DFT results

TiTa5Ir2 (space group P-4m2) was studied in PBEsol with spin–orbit coupling, where its ħω_p,a equals 3.6 eV and its plasma frequency ω_p along c equals 3.9 eV.
Within DFT (r2SCAN), Hf4AlAs (space group I422) is found to have a Drude plasma energy of 2.9 eV, an rms Fermi velocity √⟨v_F²⟩ of 0.44 ×10⁶ m/s, a logarithmic average phonon frequency ω_log of 14 meV, an α²F(ω)/ω-weighted RMS phonon energy of 16 meV, a λ⟨(ħω)²⟩ of 61 meV² and a phonon energy at which the cumulative electron-phonon coupling λ(ω) reaches half its total of 13 meV.
La5BiTe4 (space group I4/mmm) was studied in PBEsol with spin–orbit coupling, where its Drude plasma energy equals 4.1 eV, its rms Fermi velocity √⟨v_F²⟩ equals 0.60 ×10⁶ m/s, its total density of states at E_F (spin up + spin down) equals 0.59 per eV per atom, its Eliashberg coupling constant λ equals 0.32, its transport electron-phonon coupling constant equals 0.39 and its phonon energy at 50% of the integrated transport EPC strength λ_tr equals 10 meV.
PdAuBi2 (space group P-3m1) was studied in DFT (r2SCAN), where its Drude plasma energy equals 6.3 eV, its rms Fermi velocity √⟨v_F²⟩ equals 0.97 ×10⁶ m/s, its total density of states at E_F (spin up + spin down) equals 0.39 per eV per atom, its Eliashberg coupling constant λ equals 0.55, its transport electron-phonon coupling constant equals 0.55 and its phonon energy at 50% of the integrated transport EPC strength λ_tr equals 7.3 meV.
Ta3Ni2Si (space group Fd-3m) was studied in DFT (r2SCAN), where its Drude plasma energy equals 1.6 eV, its rms Fermi velocity √⟨v_F²⟩ equals 0.14 ×10⁶ m/s, its total density of states at E_F (spin up + spin down) equals 0.66 per eV per atom, its Eliashberg coupling constant λ equals 0.57, its transport electron-phonon coupling constant equals 0.57 and its phonon energy at 50% of the integrated transport EPC strength λ_tr equals 13 meV.
Within DFT (PBEsol), TiMnAs2 (space group P-3m1) is found to have a ħω_p (majority spin) of 3.0 eV, a majority-spin DOS at E_F of 0.29 per eV per atom, an electron-phonon coupling strength in the majority-spin channel of 0.38, a transport e-ph coupling strength of majority-spin electrons of 0.43, a ħω_p (minority spin) of 2.2 eV and a minority-spin DOS at E_F of 0.45 per eV per atom.
Li5Tl2 (space group R-3m) was studied in PBEsol with spin–orbit coupling, where its Drude plasma energy equals 5.2 eV, its rms Fermi velocity √⟨v_F²⟩ equals 0.74 ×10⁶ m/s, its total density of states at E_F (spin up + spin down) equals 0.33 per eV per atom, its Eliashberg coupling constant λ equals 0.55, its transport electron-phonon coupling constant equals 0.55 and its phonon energy at 50% of the integrated transport EPC strength λ_tr equals 6.1 meV.
Within DFT (r2SCAN), TbHg (space group Pm-3m) is found to have a Drude plasma energy of 4.6 eV, an rms Fermi velocity √⟨v_F²⟩ of 0.53 ×10⁶ m/s, a logarithmic average phonon frequency ω_log of 6.2 meV, an α²F(ω)/ω-weighted RMS phonon energy of 7.9 meV, a λ⟨(ħω)²⟩ of 41 meV² and a phonon energy at which the cumulative electron-phonon coupling λ(ω) reaches half its total of 5.7 meV.
Within PBEsol with spin–orbit coupling, MgZrBi (space group P4/nmm) is found to have a Drude plasma energy of 2.8 eV, an rms Fermi velocity √⟨v_F²⟩ of 0.54 ×10⁶ m/s, a logarithmic average phonon frequency ω_log of 15 meV, an α²F(ω)/ω-weighted RMS phonon energy of 18 meV, a λ⟨(ħω)²⟩ of 31 meV² and a phonon energy at which the cumulative electron-phonon coupling λ(ω) reaches half its total of 18 meV.
Within DFT (r2SCAN), ScNbB4 (space group Immm) is found to have a Drude plasma energy of 4.2 eV, an rms Fermi velocity √⟨v_F²⟩ of 0.71 ×10⁶ m/s, a total density of states at E_F (spin up + spin down) of 0.13 per eV per atom, an Eliashberg coupling constant λ of 0.17, a transport electron-phonon coupling constant of 0.18 and a phonon energy at 50% of the integrated transport EPC strength λ_tr of 39 meV.
Within DFT (r2SCAN), BaAu2 (space group P6/mmm) is found to have a Drude plasma energy of 4.2 eV, an rms Fermi velocity √⟨v_F²⟩ of 0.84 ×10⁶ m/s, a logarithmic average phonon frequency ω_log of 6.0 meV, an α²F(ω)/ω-weighted RMS phonon energy of 7.2 meV, a λ⟨(ħω)²⟩ of 15 meV² and a phonon energy at which the cumulative electron-phonon coupling λ(ω) reaches half its total of 5.4 meV.
Within DFT (r2SCAN), VNi2Zn (space group P4/mmm) is found to have a ħω_p,a of 5.0 eV and a plasma frequency ω_p along c of 5.4 eV.
Within PBEsol with spin–orbit coupling, ScZnSn (space group P63/mmc) is found to have a Drude plasma energy of 2.6 eV, an rms Fermi velocity √⟨v_F²⟩ of 0.51 ×10⁶ m/s, a total density of states at E_F (spin up + spin down) of 0.20 per eV per atom, an Eliashberg coupling constant λ of 0.13, a transport electron-phonon coupling constant of 0.14 and a phonon energy at 50% of the integrated transport EPC strength λ_tr of 18 meV.
Within DFT (r2SCAN), Nd2Zn17 (space group R-3m) is found to have a Drude plasma energy of 4.3 eV, an rms Fermi velocity √⟨v_F²⟩ of 0.75 ×10⁶ m/s, a logarithmic average phonon frequency ω_log of 14 meV, an α²F(ω)/ω-weighted RMS phonon energy of 16 meV, a λ⟨(ħω)²⟩ of 67 meV² and a phonon energy at which the cumulative electron-phonon coupling λ(ω) reaches half its total of 14 meV.
Within PBEsol with spin–orbit coupling, Sc4Ir7Si6 (space group Im-3m) is found to have a Drude plasma energy of 2.5 eV, an rms Fermi velocity √⟨v_F²⟩ of 0.28 ×10⁶ m/s, a total density of states at E_F (spin up + spin down) of 0.45 per eV per atom, an Eliashberg coupling constant λ of 0.32, a transport electron-phonon coupling constant of 0.34 and a phonon energy at 50% of the integrated transport EPC strength λ_tr of 18 meV.
Within PBEsol with spin–orbit coupling, tetragonal SnP is found to have a Drude plasma energy of 7.5 eV, an rms Fermi velocity √⟨v_F²⟩ of 1.34 ×10⁶ m/s, a total density of states at E_F (spin up + spin down) of 0.26 per eV per atom, an Eliashberg coupling constant λ of 0.36, a transport electron-phonon coupling constant of 0.39 and a phonon energy at 50% of the integrated transport EPC strength λ_tr of 26 meV.
Within DFT (r2SCAN), CaAu2 (space group Imma) is found to have a Drude plasma energy of 5.4 eV, an rms Fermi velocity √⟨v_F²⟩ of 0.90 ×10⁶ m/s, a total density of states at E_F (spin up + spin down) of 0.31 per eV per atom, an Eliashberg coupling constant λ of 0.33, a transport electron-phonon coupling constant of 0.32 and a phonon energy at 50% of the integrated transport EPC strength λ_tr of 5.8 meV.
Within DFT (r2SCAN), BaAl2 (space group Fd-3m) is found to have a Drude plasma energy of 4.9 eV, an rms Fermi velocity √⟨v_F²⟩ of 0.69 ×10⁶ m/s, a logarithmic average phonon frequency ω_log of 15 meV, an α²F(ω)/ω-weighted RMS phonon energy of 18 meV, a λ⟨(ħω)²⟩ of 210 meV² and a phonon energy at which the cumulative electron-phonon coupling λ(ω) reaches half its total of 14 meV.
CuSi (space group Immm) was studied in DFT (r2SCAN), where its ħω_p,a equals 6.7 eV, its plasma energy ħω_p in the b direction equals 6.7 eV and its plasma frequency ω_p along c equals 6.3 eV.
ThCr2Si2-type BaRu2As2 (space group I4/mmm) was studied in DFT (r2SCAN), where its ħω_p,a equals 3.3 eV and its plasma frequency ω_p along c equals 2.3 eV.
Experiment gives LaAgSb2 (P4/nmm) a plasma energy of 5.01 eV (single crystal, in the basal plane, 295 K, reflectivity) and an electron–phonon coupling constant of 0.34 (single crystal, by McMillan's formula, McMillan formula with onset Tc = 0.29 K). Within DFT (r2SCAN), LaAgSb2 (space group P4/nmm) is found to have a Drude plasma energy of 4.5 eV, an rms Fermi velocity √⟨v_F²⟩ of 1.04 ×10⁶ m/s, a total density of states at E_F (spin up + spin down) of 0.19 per eV per atom, an Eliashberg coupling constant λ of 0.38, a transport electron-phonon coupling constant of 0.77 and a phonon energy at 50% of the integrated transport EPC strength λ_tr of 8.6 meV.
NiPtSi2 (space group P21/m) was studied in DFT (r2SCAN), where its Drude plasma energy equals 4.7 eV, its rms Fermi velocity √⟨v_F²⟩ equals 0.54 ×10⁶ m/s, its total density of states at E_F (spin up + spin down) equals 0.40 per eV per atom, its Eliashberg coupling constant λ equals 0.43, its transport electron-phonon coupling constant equals 0.48 and its phonon energy at 50% of the integrated transport EPC strength λ_tr equals 17 meV.
Within DFT (r2SCAN), ZrSn2 (space group Fddd) is found to have a Drude plasma energy of 4.7 eV, an rms Fermi velocity √⟨v_F²⟩ of 0.77 ×10⁶ m/s, a logarithmic average phonon frequency ω_log of 14 meV, an α²F(ω)/ω-weighted RMS phonon energy of 16 meV, a λ⟨(ħω)²⟩ of 74 meV² and a phonon energy at which the cumulative electron-phonon coupling λ(ω) reaches half its total of 14 meV.
Within DFT (r2SCAN), TiNb5Ir2 (space group P-4m2) is found to have a Drude plasma energy of 4.2 eV, an rms Fermi velocity √⟨v_F²⟩ of 0.45 ×10⁶ m/s, a total density of states at E_F (spin up + spin down) of 0.54 per eV per atom, an Eliashberg coupling constant λ of 0.36, a transport electron-phonon coupling constant of 0.38 and a phonon energy at 50% of the integrated transport EPC strength λ_tr of 20 meV.